First-principles data

monoclinic BeHgS$_3$SeZn$_2$ [Cm]
functional: PET-OMat-S (machine-learned potential)
cell volume per atom: 21.1 Å^3/atom

rhombohedral S$_3$Sb$_2$ [R$\bar{3}$c], P = 0.5 GPa
functional: r2SCAN
lowest photon energy hν with α ≥ 10 μm⁻¹: 1.887 eV
reflectance at 589 nm: 39.51 %
index of refraction at 589 nm: 4.269
Im(ñ) at 589 nm: 0.682
index of refraction at 193 nm: 1.148
Im(ñ) at 193 nm: 1.641
lab value: S3Sb2 (Pnma) at ambient pressure: refractive index = 3.308 (at 1550 nm, crystalline state, ellipsometry)

Al$_2$C$_3$Ti$_5$ MAX phase, +1% (11$\bar{2}$0) biaxial strain
functional: HSE12
D(E) averaged from about 0.2 eV below to about 0.2 eV above E$_F$: 0.211 states/eV per atom

UNCl [P4/nmm]
functional: PBEsol+SOC
remark: doubtful
calculated energy band gap: 0.00 eV

CdHg3STe3 [Amm2], on the lattice of MgHg3STe3
functional: N12
G$_{VRH}$: 13.83 GPa
Young's modulus (Voigt–Reuss–Hill average): 37.51 GPa
VRH Poisson's ratio: 0.356
speed of sound (longitudinal, polycrystalline): 2.917 km s⁻¹
transverse elastic wave velocity in the polycrystal: 1.380 km s⁻¹
Debye temperature from elastic wave velocities: 145.2 K

tetragonal ordered AlAs$_{0.8}$Sb$_{0.2}$ [I$\bar{4}$]
functional: PBEsol
cell volume per atom: 24.1 Å^3/atom

orthorhombic Ba$_2$Bi$_2$Cd [Cmc2$_1$]
functional: HSE06
calculated energy band gap: 0.47 eV

orthorhombic Ge$_2$Pd$_5$Sr [Immm]
functional: MACE-MPA-0 (machine-learned potential)
cell volume per atom: 18.4 Å^3/atom

rhombohedral ordered Hg$_{0.5}$Zn$_{0.5}$O [R$\bar{3}$m], -2.4% (10$\bar{1}$0) biaxial strain
functional: HSE06
remark: doubtful: a label or description may not fit the structure that was computed
lattice parameter along the a axis: 3.269 Å
length of lattice vector c: 17.73 Å
D$_{calc}$: 9.460 g/cm^3
mean nearest-neighbour (NN) spacing: 2.000 Å
minimum distance from Hg to its nearest neighbors: 1.964 Å
distance from mercury to the furthest atom in its first coordination sphere: 1.964 Å

orthorhombic AsFNbO$_7$Ta [Amm2]
functional: rMS-RPBEl
formation enthalpy: -2.03 eV/atom

orthorhombic BeSiTe$_4$Tl$_2$ [Fmm2]
functional: HSE06
calculated energy band gap: 0.56 eV

Ba2PdNiSb2 [P-6m2]
functional: PBEsol
cell volume per atom: 28.1 Å^3/atom

GaSnBi [I4mm], +0.5% biaxial strain in the (100) plane
functional: PBEsol
D(E) averaged from about 0.2 eV below to about 0.2 eV above E$_F$: 0.505 states/eV per atom
mean Fermi velocity ⟨v$_F$⟩: 11.15 10⁵ m/s
ΔE vs. the undeformed cell: 0.159 meV/atom
half-trace of the in-plane stress tensor (compression negative): 0.271 GPa

rhombohedral BaGeRhSr [R3m]
functional: PBEsol+DMFT
maximum PM-phase persistent d-shell moment: 0.080 μB
maximum instantaneous local moment of a d shell: 1.076 μB
quasiparticle mass enhancement factor m*/m$_b$: 1.045

triclinic BaHSb [P1], -3% (010) biaxial strain
functional: PBEsol
lattice parameter along the a axis: 5.203 Å
unit cell dimension b: 5.508 Å
length of lattice vector c: 6.344 Å
D$_{calc}$: 5.391 g/cm^3
mean nearest-neighbour (NN) spacing: 2.121 Å
minimum distance from Sb to its nearest neighbors: 2.730 Å

W3VSe8 [P-6m2]
functional: rev-vdW-DF2
cell volume per atom: 20.6 Å^3/atom

rhombohedral CdGe$_2$ [R$\bar{3}$m]
functional: PBEsol
remark: doubtful
cell volume per atom: 22.0 Å^3/atom

orthorhombic IrRu$_5$W$_2$ [Amm2]
functional: HSE06
Debye temperature from elastic wave velocities: 507.7 K

trigonal Ca$_2$H$_2$O$_3$ [P$\bar{3}$m1], uniaxial [11$\bar{2}$0] strain of +0.8%
functional: rev-vdW-DF2
electron effective mass: 0.52 m0

triclinic AgAuPt$_3$ [P1]
functional: LDA
remark: doubtful: it includes the strain energy of another functional's geometry
formation enthalpy: 0.02 eV/atom

InSbTe2 [P4/mmm]
functional: MACE-MPA-0 (machine-learned potential)
B$_0$: 35 GPa

monoclinic Co$_3$Ni$_4$RuSi$_4$ [Cm]
functional: PBEsol
total magnetic moment per atom: 0.06 μB/atom

tetragonal Ag$_4$Cu$_4$Ru [I4/mmm]
functional: r2SCAN
calculated energy band gap: 0.00 eV

CAsF₅N₂OS₂ [P2₁/c, monoclinic]
functional: rVV10
cell volume per atom: 14.2 Å^3/atom
lab value: volume = 14.87 Å³/atom (diffraction)